Calculated properties

Experimentally, Ca2SiO4 (P21/c) has a linear thermal expansion coefficient of 14.1 10⁻⁶/K (295 to 923 K, high-temperature powder X-ray diffraction at ambient pressure). Experimentally, Ca2SiO4 (β, P21/c) has a linear thermal expansion coefficient of 14.4 10⁻⁶/K (mean over a temperature range). At the r2SCAN meta-GGA level, γ-Ca₂SiO₄ (No. 62) shows a linear thermal expansion coefficient αa at 300 K of 7.0 ppm/°C, a b-axis CTE at 300 K of 10.9 ppm/°C and a coefficient of thermal expansion (CTE) in the c direction at 300 K of 6.1 ppm/°C.